Calculated properties

When PH<sub>2</sub>Cl<sub>2</sub> in P1, #1 (NM calculation) is calculated with r²SCAN+D4, the formation energy is -0.5 eV/atom. When BiPdK<sub>3</sub> in Cmcm, #63 is calculated with r2SCAN meta-GGA, the formation energy is -0.3 eV/atom. When Co<sub>4</sub>KO<sub>8</sub> in R3m, #160 is calculated with r2SCAN meta-GGA, the formation energy is -1.3 eV/atom. We ran r2SCAN meta-GGA on SiO2 in I-4 and found that its formation energy is -2.9 eV/atom. Measurements on SiO2 (phase not stated) find a formation enthalpy of -910.7 kJ/mol (298 K). We ran r²SCAN+rVV10 on CrK<sub>4</sub>Se<sub>2</sub>Cl<sub>3</sub> in P3m1, #156 and found that its formation energy is -1.8 eV/atom. When Be<sub>2</sub>Th<sub>2</sub>C in R-3m, #166 is calculated with r2SCAN meta-GGA, the formation energy is -0.1 eV/atom. We ran r²SCAN+rVV10 on Mg<sub>3</sub>Br<sub>4</sub>Cl<sub>2</sub> in C2/m, #12 and found that its formation energy is -1.9 eV/atom. When MnCoBa<sub>2</sub>O<sub>6</sub> in C2/m, #12 is calculated with r²SCAN+U, the formation energy is -2.2 eV/atom. We ran r2SCAN meta-GGA on Mo<sub>3</sub>Mn<sub>2</sub>O<sub>8</sub> in P3m1, #156 and found that its formation energy is -2.0 eV/atom. We ran r²SCAN+rVV10 on Th<sub>2</sub>GdSbAs<sub>2</sub> in P6<sub>3</sub>/mmc, #194 and found that its formation energy is -1.5 eV/atom. When CaBeC<sub>2</sub>O<sub>6</sub> in C222<sub>1</sub>, #20 is calculated with r2SCAN meta-GGA, the formation energy is -2.2 eV/atom. We ran r2SCAN meta-GGA on Sn<sub>2</sub>Pd in Cmce, #64 and found that its formation energy is -0.3 eV/atom. Measurements on Sn2Pd (I41/acd) find a formation enthalpy of -150 kJ/mol (at 300 K, by direct drop calorimetry).